DFT results

When CaMgPb2P4 (space group I-4) is calculated with PET-MAD-S 1.6+D3(BJ) (machine-learned potential), the shear modulus (Hill average) is 15.10 GPa, the Young's modulus (Hill average) is 41.24 GPa, the elastic constant C11 is 71.27 GPa, the elastic constant C12 is 44.70 GPa, the elastic constant C13 is 45.99 GPa and the elastic constant C33 is 52.54 GPa.
When triclinic WOBrCl$_{3}$ (space group P1, No. 1) is calculated with rev-vdW-DF2, the formation energy is -1.31 eV/atom.
We ran PBEsol on trigonal CdCrO$_{6}$I (space group P$\bar{3}$1c, No. 163) (ferromagnetic (0001) planes stacked antiferromagnetically) and found that its volume is 12.1 Å³/atom.
When trigonal iron silicide (Fe$_{5}$Si) (space group P$\bar{3}$m1, No. 164) is calculated with PBEsol+DMFT, the largest lasting moment of a d shell in the paramagnet is 2.308 μB and the largest instantaneous moment of a d shell is 2.598 μB.
When orthorhombic lead(IV) oxide (space group Pnma, No. 62) (biaxial ε$_{∥}$ = +1.5%, (010) plane) is calculated with r²SCAN, the volume is 13.7 Å³/atom. In the lab, unstrained PbO2 (P42/mnm) shows a volume of 13.88 Å³/atom (diffraction).
When TiTaNiAl5 (space group P4/mmm) is calculated with PBEsol, the volume is 15.0 Å³/atom.
When CsInMo2O8 (space group P-3m1) (+2.4% uniaxial strain along [11-20]) is calculated with HSE06, the calculated smallest direct gap is 5.786 eV, the energy relative to the unstrained cell is 2.056 meV/atom and the uniaxial stress, positive in tension is 1.443 GPa.
We ran PET-OMat-S (machine-learned potential) on cubic Ti-Ru-Rh-Tl compound TiRuRhTl (space group F$\bar{4}$3m, No. 216) and found that its shear modulus (Hill average) is 68.96 GPa, its Young's modulus (Hill average) is 183.1 GPa, its elastic constant C11 is 257.4 GPa, its elastic constant C12 is 136.9 GPa, its elastic constant C44 is 75.48 GPa and its Poisson's ratio (Hill average) is 0.328.
When PdAuAl2 (space group Fm-3m) is calculated with HSE06 (remark: doubtful: it includes the strain energy of another functional's geometry), the energy relative to the P-3m1 structure is -114.4 meV/atom.
When orthorhombic aluminum titanium carbide (AlTi$_{2}$C) (space group Cmmm, No. 65) is calculated with WC, the density of states within about 0.2 eV of the Fermi level is 0.764 states/eV per atom and the mean Fermi velocity is 2.709 10⁵ m/s.
When trigonal Pd-Ni-Cu-In compound PdNi$_{4}$Cu$_{4}$In$_{3}$ (space group P3m1, No. 156) is calculated with PBEsol, the volume is 13.4 Å³/atom.
We ran PBEsol on tetragonal potassium aluminum telluride (KAlTe$_{2}$) (space group P4$_{2}$/m, No. 84) (biaxial ε$_{∥}$ = +3%, (001) plane) and found that its hole mass (harmonic mean over directions) is 0.905 m_e, its energy relative to the unstrained cell is 2.095 meV/atom and its mean in-plane stress, positive in tension is 0.318 GPa.
When monoclinic Al$_{8}$AsP$_{3}$Sb$_{4}$ (space group C2, No. 5) is calculated with r²SCAN, the formation energy is -0.45 eV/atom.
We ran evGW0@r2SCAN on tetragonal K$_{2}$TeBrCl$_{5}$ (space group I4mm, No. 107) (under uniaxial strain of +2.4% in the [100] direction) and found that its calculated band gap is 4.11 eV.
When trigonal Cu-Al compound Cu$_{5}$Al$_{3}$ (space group P3m1, No. 156) is calculated with PBEsol, the lowest optical phonon at the zone centre (negative if imaginary) is 49.31 cm⁻¹.
When Cr2NiB2 (space group Immm) is calculated with r²SCAN, the density of states within about 0.2 eV of the Fermi level is 0.527 states/eV per atom.
When tetragonal calcium copper oxide (Ca$_{4}$CuO$_{5}$) (space group I4/m, No. 87) (at the lattice parameters of Ca$_{4}$AgO$_{5}$) is calculated with SCAN+rVV10, the magnetic moment is 0.10 μB/atom.
We ran r²SCAN on Hf2In2C (space group R-3m) (+3% biaxial strain in the (0001) plane) and found that its strain normal to the (0001) plane is -1.013 %.
We ran r²SCAN on tetragonal VY$_{2}$AsO$_{8}$ (space group I$\bar{4}$, No. 82) and found that its onset of strong absorption (10 per μm) is 3.591 eV, its reflectance at 589 nm is 14.16 %, its refractive index at 589 nm is 2.207, its extinction coefficient at 589 nm is 0.000, its refractive index at 193 nm is 2.271 and its extinction coefficient at 193 nm is 0.700.
When cubic tellurium hexafluoride (space group Im$\bar{3}$m, No. 229) (pressurized to 6 GPa) is calculated with evGW0@r2SCAN, the calculated smallest direct gap is 11.09 eV.
When BaBi2 (space group Fd-3m) is calculated with HSE06 (remark: doubtful), the energy relative to the P21/m structure is 114.1 meV/atom.
When tetragonal Sc-Zr-Fe compound Sc$_{4}$ZrFe$_{5}$ (space group P4/mmm, No. 123) is calculated with HSE06 (remark: doubtful: it relaxed to a cell whose proportions differ from the given one's by over 8%), the density of states within about 0.2 eV of the Fermi level is 0.575 states/eV per atom, the spin polarisation near the Fermi level is 2.67 % and the largest spin moment on one atom is 3.284 μB.
When rhombohedral Sb$_{4}$Se$_{3}$ (space group R$\bar{3}$m, No. 166) is calculated with rev-vdW-DF2, the density of states within about 0.4 eV of the Fermi level is 0.138 states/eV per atom.
We ran r²SCAN on hexagonal magnesium gallium nitride (Mg$_{3}$GaN$_{3}$) (space group P6$_{3}$/mmc, No. 194) and found that its elastic Debye temperature is 435.7 K.
We ran SevenNet-l3i5+D3(BJ) (machine-learned potential) on tetragonal Zr$_{2}$SiGeO$_{8}$ (space group I$\bar{4}$m2, No. 119) and found that its shear modulus (Hill average) is 84.46 GPa, its Young's modulus (Hill average) is 223.0 GPa, its elastic constant C11 is 366.1 GPa, its elastic constant C12 is 74.50 GPa, its elastic constant C13 is 143.6 GPa and its elastic constant C33 is 428.3 GPa.
We ran rVV10 on monoclinic C$_{2}$H$_{6}$Cl$_{2}$STe (space group P2$_{1}$, No. 4) (at the lattice parameters of C$_{2}$H$_{6}$Cl$_{2}$SSe) and found that its calculated band gap is 2.07 eV.
When monoclinic C$_{2}$H$_{4}$O$_{2}$SSe (space group Pc, No. 7) is calculated with r2SCAN+D3(BJ) (remark: without LO-TO splitting), the highest zone-center phonon is 3194 cm-1.
We ran PBEsol on chalcopyrite cadmium germanium arsenide ((100) in-plane biaxial strain of -3.6%, no out-of-plane cell relaxation) (remark: doubtful: the gap is so narrow that the bands may be crossed or inverted) and found that its calculated smallest direct gap is 0.029 eV. Measurements on unstrained CdGeAs2 (I-42d) find a band gap of 0.56 eV (295 K, infrared transmission).
We ran revM06 on trigonal Al$_{2}$In$_{4}$NAs$_{5}$ (space group P3m1, No. 156) (pressurized to 4.5 GPa) and found that its calculated smallest direct gap is 1.364 eV.
We ran r²SCAN on monoclinic BiCaS$_{2}$Br (space group C2/m, No. 12) and found that its lattice constant a is 13.44 Å, its lattice constant b is 4.063 Å, its lattice constant c is 10.13 Å, its density is 4.721 g/cm³, its mean distance to the nearest neighbour is 2.718 Å and its β of the conventional cell is 90.42 °.
When Hf2ZrNi4Si4 (space group Immm) (+2% uniaxial strain along [001]) is calculated with HSE06, the density of states within about 0.4 eV of the Fermi level is 0.252 states/eV per atom, the energy relative to the unstrained cell is 5.663 meV/atom and the uniaxial stress, positive in tension is 6.119 GPa.
When NiAs-type molybdenum mononitride (space group P6$_{3}$/mmc, No. 194) (strained +5.4% in shear between [11$\bar{2}$0] and [1$\bar{1}$00]) is calculated with MGGAC, the density of states within about 0.2 eV of the Fermi level is 0.478 states/eV per atom and the mean Fermi velocity is 6.770 10⁵ m/s.